AuCuHfZn (F-43m) / rMS-RPBEl / mean atomic volume 16 Å3/atom
AsLiSr (P-6m2) / DFT (PBEsol) / mean atomic volume 23 Å3/atom [observed: AsLiSr (Pnma): volume = 23.13 Å³/atom (295 K, diffraction)]
Ga2N4SiZn (Pmm2) / PET-OMAD-S (machine-learned potential) / mean atomic volume 11 Å3/atom
InNiSe2 (P-6m2) / r2SCAN meta-GGA / mean atomic volume 22 Å3/atom
Sr2SnO2SeS (Cm), +1% biaxial strain in the (100) plane / DFT (PBEsol) / mean atomic volume 21 Å3/atom
HgCd3S2Te2 (P3m1) / HSEsol / mean atomic volume 29 Å3/atom
half-Heusler BiCuMg / PET-OMat-S (machine-learned potential) / mean atomic volume 22 Å3/atom
Nb2N (P42/mnm) / PET-OMAD-S (machine-learned potential) / mean atomic volume 13 Å3/atom
HfMoN (P4/nmm) / DFT (PBEsol) / mean atomic volume 13 Å3/atom
BaPt3Cu2 (P6/mmm) / HSE06 hybrid DFT / mean atomic volume 18 Å3/atom
Pb3ZnSeTe3 (Pm) / HSE06 hybrid DFT / mean atomic volume 36 Å3/atom
CaCu2ScSi2 (P-3m1) / MACE-MPA-0 (machine-learned potential) / mean atomic volume 18 Å3/atom
L21 GaNi2V / r2SCAN meta-GGA / mean atomic volume 12 Å3/atom [observed: volume = 12.23 Å³/atom (diffraction)]
BaCdP2Sr (Cmc2_1) / DFT (PBEsol) / mean atomic volume 28 Å3/atom
Al4As4BiGa (I-4m2) / DFT-LDA / mean atomic volume 24 Å3/atom
CdK2S4Sn (C2), +0.8% uniaxial strain along [010] / r2SCAN meta-GGA / mean atomic volume 29 Å3/atom